formula; space group; case; theory; volume [Å³/atom]; measured
tetragonal BaCaNb2O6; P4/mmm, no. 123; -; PBEsol; 13.0; -
MgCdTe2; Amm2; +3% uniaxial strain along [010]; SOGGA; 33.6; -
W; Pm-3n; -; PBEsol; 15.9; volume 16.42 Å³/atom (diffraction)
Pb3SeTe2; C2/c; -; PBEsol; 31.7; -